PBEsol predicts that orthorhombic TaNbC2 (Pmma, no. 51) has a density of states within about 0.4 eV of the Fermi energy of 0.409 states/eV per atom.
PBEsol gives rhombohedral Li4TaBiNbVO12 (R3, no. 146) a transverse acoustic velocity vT in polycrystalline form of 3.251 km s⁻¹ and a Debye temperature from elastic constants of 492.6 K.
Measurements on TlSe (I4/mcm) find a formation enthalpy of -14.57 kcal/mol (298 K). PET-OMat-S (machine-learned potential) gives tetragonal TlSe (I4/mcm) a formation energy from the elements of -0.29 eV atom⁻¹.
PBEsol predicts that the (11-20) facet of trigonal PtTe2 (P-3m1, no. 164) (4.1 Å thin film) has an average distance from each atom to its closest neighbor of 2.548 Å, a film thickness (nucleus to nucleus) of 1.832 Å and a minimum atomic pair distance r_min of 2.548 Å.
Measurements on bulk SnSe (orthorhombic (GeS-type, Pnma)) find a smallest direct gap of 1.07 eV (single crystal, 20 K, photoreflectance). HSE06@PBE predicts that a sheet of α-SnSe (Pnma) (4 layers) has a theoretical smallest valence-to-conduction band gap at the same k-point of 1.275 eV.
MACE-MPA-0 (machine-learned potential) gives a neutral oxygen interstitial defect (O_i) in hexagonal LaRu3C2 (P6/mmm, no. 191) (36-atom supercell, elemental reference states) an energy of formation of 0.18 eV.
LDA predicts that a neutral Zr vacancy in C15 ZrMo2 (Fd-3m) (24-atom cell) has a density of states within about 0.4 eV of the Fermi energy of 0.850 states/eV per atom.
PET-OMat-S+D3(BJ) (machine-learned potential) gives orthorhombic CdHgSb2S4Cl2 (Pmn21, no. 31) an ω_max(Γ) of the simulation cell of 335.1 cm-1 and a CdSbS2Cl–HgSbS2Cl mixing energy (Pnma endmembers as reference) of -0.157 meV/atom.
In the lab, BaH2 (Pnma) shows a formation enthalpy of -179 kJ/mol (at 298 K, by solution calorimetry). PBEsol gives cotunnite-type BaH2 a formation energy from the elements of -0.53 eV atom⁻¹.
PBEsol predicts that the (100) facet of orthorhombic HfTi3 (Imm2, no. 44) (6.0 Å thin film) has a work function of 3.25 eV.
PBE gives a neutral selenium antisite on the antimony site (SeSb) (site 1 of 3) in a sheet of ScSb3Se2Te4 (cell size N_atoms = 20) (remark: doubtful) a work function of 4.93 eV.
r2SCAN gives a neutral oxygen interstitial (O_i) in tetragonal HfZrTiGeO8 (I-4, no. 82) (24-atom supercell, elemental reference states) (remark: doubtful: it includes the strain energy of another functional's geometry) an energy of formation of 2.37 eV.
As measured, InP (P63mc) has a band gap of 1.42 eV (nanostructure, 300 K, photoluminescence). revPBE+D3(BJ) gives the (10-10) facet of WZ InP (7.3 Å thin film) a theoretical smallest valence-to-conduction band gap at the same k-point of 1.321 eV.
PBEsol gives monoclinic ZrTiS4 (P21/m, no. 11) a minimum atomic pair distance r_min of 2.394 Å.
PBE gives a neutral selenium monovacancy (VSe) (next to 3 W) in trigonal NbWSe2S2 (P3m1, no. 156) (cell size N_atoms = 24) a density of states within about 0.4 eV of the Fermi energy of 0.438 states/eV per atom.
In experiments on KYS2 (R-3m), the band gap is 4.01 eV (doped, band edge in photoluminescence excitation). HSE06 gives the (11-20) facet of rhombohedral KYS2 (R-3m, no. 166) (6.1 Å thin film) a theoretical band gap Eg of 2.85 eV.
PBE predicts that the (001) facet of monoclinic YNbO4 (P2/c, no. 13) (10.5 Å thin film) has an ionization energy of 7.18 eV.
vdW-DF-C09 gives monoclinic Cu2InAlO4 (C2/m, no. 12) (remark: doubtful: it includes the strain energy of another functional's geometry) a formation energy from the elements of -1.66 eV atom⁻¹.
SevenNet-0 (machine-learned potential) gives a neutral oxygen monovacancy (VO) (site 6 of 6) in monoclinic Mg2SiGeO6 (Cm, no. 8) (30-atom supercell, elemental reference states) an energy of formation of 6.06 eV.
vdW-DF-cx predicts that the (11-20) facet of trigonal Ge3C (P3m1, no. 156) (3.6 Å thin film) (remark: doubtful: it includes the strain energy of another functional's geometry) has a surface energy of 0.64 J/m^2.
PBEsol+D3(BJ)+SOC predicts that Al2PAs (P-4m2) has a theoretical band gap Eg of 1.07 eV.
In the lab, BiI3 (6-layer polytype, R-3) shows a band gap of 2.8 eV (film, 1 layer, scanning tunnelling spectroscopy). HSE06 predicts that a sheet of rhombohedral BiI3 (thickness of 2 layers) has a theoretical band gap Eg of 3.16 eV.
PBE gives monoclinic GeSiO4 (P21, no. 4) a theoretical smallest valence-to-conduction band gap at the same k-point of 4.226 eV.
PBEsol predicts that the (100) facet of tetragonal rutile VO2 (4.5 Å thin film) (remark: doubtful: differences from other cells or methods may come from unequal k-meshes, smearings or other settings) has a maximum site-projected spin moment of 0.769 Bohr magnetons.
SCAN gives Al6VGaO12 (R3) a magnetic moment per atom of 0.10 μ_B/atom.
PW91 gives a sheet of Mo3Te5Se a theoretical band gap Eg of 1.28 eV.
PBEsol gives cubic Rb2SnI6 (Fm-3m, no. 225) (remark: doubtful: the run may have ended in a false, metastable or unconverged electronic or spin state) an elastic stiffness c11 of 12.52 GPa and an elastic stiffness c12 of 12.42 GPa.
Experiment gives AuSn2 (Pbca) a formation enthalpy of -42.5 kJ/mol (by solution calorimetry). r2SCAN gives AuSn2 (Pbca) (remark: doubtful: it includes the strain energy of another functional's geometry) a formation energy from the elements of -0.09 eV atom⁻¹.
PBE predicts that a neutral nickel monovacancy (VNi) in rhombohedral Y2Ru3Ni (R-3m, no. 166) (cell size N_atoms = 24) has a density of states within about 0.4 eV of the Fermi energy of 0.861 states/eV per atom.
r2SCAN predicts that a neutral platinum antisite on the silicon site (PtSi) in orthorhombic HfPtSi (Pnma, no. 62) (24-atom supercell, elemental reference states) has an energy of formation of 1.25 eV.
PBE gives PdCuSi3Ge (R3m) a formation energy from the elements of 0.00 eV atom⁻¹.
optB88-vdW predicts that a substitutional tungsten impurity at the molybdenum site (WMo) (site 3 of 4) in orthorhombic Ta2NbMo4 (Fmm2, no. 42) (x_W = 25%) has a density of states within about 0.4 eV of the Fermi energy of 0.657 states/eV per atom.